Simulation summary

At the r2SCAN+U level, the (010) surface of MgNi2O3 (#71) (top layer MgNi2O3, then MgNi2O3, from the bulk band edges) shows an E_vac − E_VBM of 5.25 eV.
According to HSE, the (001) surface of ferric niobate (#12) (top layer O, then O and FeO, from the bulk band edges) has an E_vac − E_VBM of 7.73 eV.
At the r²SCAN level, the (001) surface of orthorhombic SrCuO2 (top layer SrCuO2, then SrCuO2, from the bulk band edges) shows an E_vac − E_VBM of 3.98 eV.
At the HSE level, the (01-12) surface of La4Ti3O12 (#148) (top layer TiO, then O, from the bulk band edges) shows an E_vac − E_VBM of 6.37 eV.
According to HSE, the (01-1) surface of Gd3CuO6 (#2) (top layer a half layer of CuO2, then GdO, from the bulk band edges) has an E_vac − E_VBM of 6.69 eV.
According to r²SCAN, the (001) surface of lanthanum(III) molybdate (#113) (top layer O, then Mo, from the bulk band edges) has an E_vac − E_VBM of 8.98 eV.
At the HSE level, the (001) surface of α-zinc diphosphide (#96) (top layer Zn, then P, from the bulk band edges) shows an E_vac − E_VBM of 5.34 eV.
According to HSE, the (001) surface of C20H26CoF8N4O10 (P-1) (ending in half a plane of H over 2 H (out of FH2), CH (out of CFH) and H, from the bulk band edges) has an E_vac − E_VBM of 6.07 eV.
According to HSE, the (110) surface of BeTe (F-43m) (ending in BeTe over BeTe, from the bulk band edges) has an E_vac − E_VBM of 5.67 eV.
According to HSE, the (01-12) surface of dolomite-type SrSn(BO3)2 (top layer a half layer of O, then B, O, a half layer of O and SrSn, from the bulk band edges) has an E_vac − E_VBM of 8.65 eV.
At the r²SCAN level, the (102) surface of LaZnPO (#129) (top layer ZnO, then P, from the bulk band edges) shows an E_vac − E_VBM of 4.03 eV.
At the HSE level, the (102) surface of BaCaO2 (#62) (top layer Ba, then O, Ba and O, from the bulk band edges) shows an E_vac − E_VBM of 4.08 eV.
According to HSE, the (101) surface of Bi2TiO5 (#62) (top layer a half layer of O, then O, Ti, a half layer of O and Bi, from the bulk band edges) has an E_vac − E_VBM of 7.07 eV.
At the r²SCAN level, the (102) surface of ScAsS (#62) (top layer As, then S, from the bulk band edges) shows an E_vac − E_VBM of 5.72 eV.
At the r²SCAN level, the (11-23) surface of CaZn3(CO3)4 (#155) (top layer a half layer of O, then C (out of ZnC2), Ca, a half layer of O, O, O, a half layer of Zn, C, 2 O, 2 O (out of 3 O) and ZnC2, from the bulk band edges) shows an E_vac − E_VBM of 6.40 eV.
According to HSE, the (010) surface of Ba2Ni2ClF7 (P21/m) (ending in half a plane of F over Ba2Ni2ClF, from the bulk band edges) has an E_vac − E_VBM of 8.04 eV.
According to r²SCAN, the (110) surface of Ag2PdP2O7 (#15) (top layer O (out of 3 O), then O, AgP, O, 2 O (out of 3 O) and P, from the bulk band edges) has an E_vac − E_VBM of 7.28 eV.
According to HSE, the (112) surface of kesterite CZGeS (#82) (top layer S (out of 4 S), then Cu2ZnGe, from the bulk band edges) has an E_vac − E_VBM of 7.13 eV.
According to HSE, the (100) surface of GaRuSbO6 (#102) (top layer O (out of 3 O), then 2 O (out of 3 O) and GaRuSb, from the bulk band edges) has an E_vac − E_VBM of 7.11 eV.
According to HSE, the (010) surface of perovskite calcium metastannate (top layer O, then Sn, from the bulk band edges) has an E_vac − E_VBM of 7.38 eV. Experimentally, CaSnO3 (Pnma) has an ionisation energy of 8.305 eV (film, 12 nm, in situ UPS).
According to HSE, the (001) surface of Na2Ni(SeO4)2·2H2O (#2) (top layer O2H, then H, from the bulk band edges) has an E_vac − E_VBM of 8.32 eV.
According to r²SCAN, the (10-14) surface of Ba3SrNb2O9 (#176) (top layer 2 O, then O, from the bulk band edges) has an E_vac − E_VBM of 5.61 eV.
According to HSE, the (100) surface of zinc tin diphosphide (#115) (top layer a half layer of SnP, then ZnP, from the bulk band edges) has an E_vac − E_VBM of 5.43 eV. In the lab, ZnSnP2 (I-42d) shows an ionisation energy of 5.2 eV.
At the r2SCAN+rVV10 level, the (001) surface of C12H8Ag2FeN8 (#15) (top layer a half layer of Ag, then CH, from the bulk band edges) shows an E_vac − E_VBM of 5.06 eV.
At the r²SCAN level, the (10-11) surface of Ti2Ru3As2 (R3m) (ending in half a plane of As over Ti, from the bulk band edges) shows an E_vac − E_VBM of 3.67 eV.
At the r2SCAN+rVV10 level, the (111) surface of C9H7BrCuN3O2 (P-1) (ending in OH2 (out of C4O2H4) over C4OH2 (out of C4O2H4) and CuC4N2H, from the bulk band edges) shows an E_vac − E_VBM of 4.52 eV.
According to r2SCAN+rVV10, the (110) surface of AgInSiSe4 (#82) (top layer a half layer of Se, then In, from the bulk band edges) has an E_vac − E_VBM of 5.62 eV.
At the r2SCAN+rVV10 level, the (101) surface of strontium dibromide (#62) (top layer a half layer of Br, then Sr, from the bulk band edges) shows an E_vac − E_VBM of 7.78 eV.
According to HSE, the (40-3) surface of β-bismuth tetratitanate (top layer O, then O and O, from the bulk band edges) has an E_vac − E_VBM of 8.01 eV.
At the HSE level, the (001) surface of C10H8Br4CdN2 (P21/c) (ending in H over H, from the bulk band edges) shows an E_vac − E_VBM of 6.46 eV.
According to r2SCAN+rVV10, the (100) surface of LaY3Se6 (#11) (top layer Se, then Y, from the bulk band edges) has an E_vac − E_VBM of 5.11 eV.
At the r2SCAN+rVV10 level, the (101) surface of Hg3CdS4 (#121) (top layer a half layer of Hg, then S, Hg, S and Cd, from the bulk band edges) shows an E_vac − E_VBM of 6.24 eV.